Simulation summary

CoVSi in F-43m, (001) in-plane biaxial strain of -2% by r²SCAN => mean electron mass 0.30 electron masses
AlRhRu in P3m1 by MACE-MPA-0 (machine-learned potential) => bulk modulus 232 GPa
PdFeB2 in Imma by PBE (remark: doubtful: it includes the strain energy of another functional's geometry) => energy of formation -0.10 eV per atom
ordered Ta0.5Nb0.5MoP2 in Pmm2 by LDA (remark: doubtful: it includes the strain energy of another functional's geometry) => energy of formation -0.92 eV per atom
NaCl-type neodymium monosulfide, under uniaxial strain of +2.4% in the [001] direction by PBE => net moment 1.84 μB per atom
Ba2TiSnO6 in P4/mmm, +2.4% uniaxial strain along [001] by r²SCAN => lattice constant a 5.711 Å, lattice constant c 4.176 Å, density 6.549 g/cm³, mean distance to the nearest neighbour 2.180 Å, shortest distance from Ti to its first shell of neighbours 1.968 Å, longest distance from Ti to its first shell of neighbours 2.088 Å
ordered Cd0.5Zn0.5Te in P-4m2 by Stillinger-Weber (force field) => lowest optical phonon at the zone centre (negative if imaginary) 76.53 cm⁻¹
SnNiAg2 in Pm, (001) in-plane biaxial strain of +1.2% by PBE => longest distance from Sn to its first shell of neighbours 3.266 Å, strain normal to the (001) plane -1.178 %
KGaF4 (potassium tetrafluorogallate) in I-4m2 by PBEsol => hole mass (harmonic mean over directions) 3.663 m_e, shear modulus (Hill average) 13.87 GPa, Young's modulus (Hill average) 35.32 GPa, elastic constant C11 54.67 GPa, elastic constant C12 19.94 GPa
CsCl-type AgMg by PW91 => volume 18.5 Å³ per atom [expt.: volume 18.16 Å³/atom (diffraction)]
OsSe2 (osmium diselenide) in Pnnm by PBE => bulk modulus 143 GPa
VMnO2S2 in Pm, under 8 GPa by PBEsol => density of states within about 0.2 eV of the Fermi level 0.586 states/eV per atom, spin polarisation near the Fermi level -41.49 %, largest spin moment on one atom 2.191 μB
SbB2N3 in P6_3/mmc by r2SCAN+rVV10 => calculated band gap 0.00 eV
Co7Mo3Ti3 in R3m, (11-20) in-plane biaxial strain of -1.5% by PET-OMAD-S (machine-learned potential) => energy relative to the unstrained cell 7.267 meV/atom, mean in-plane stress, positive in tension -6.469 GPa
TiSiC2 in R3m by PBEsol => lattice constant a 3.169 Å, lattice constant c 15.99 Å, density 3.582 g/cm³, mean distance to the nearest neighbour 1.927 Å, shortest distance from Ti to its first shell of neighbours 1.990 Å, longest distance from Ti to its first shell of neighbours 2.068 Å
Heusler Co2MnSi in Fm-3m, using the MnCo2Ge cell parameters by LAK => density of states within about 0.2 eV of the Fermi level 0.304 states/eV per atom, mean Fermi velocity 5.608 10⁵ m/s, spin polarisation near the Fermi level 71.55 %, largest spin moment on one atom 3.270 μB [expt.: unstrained Co2MnSi (L21, Fm-3m): ordered moment 3.6 μB (for Mn)]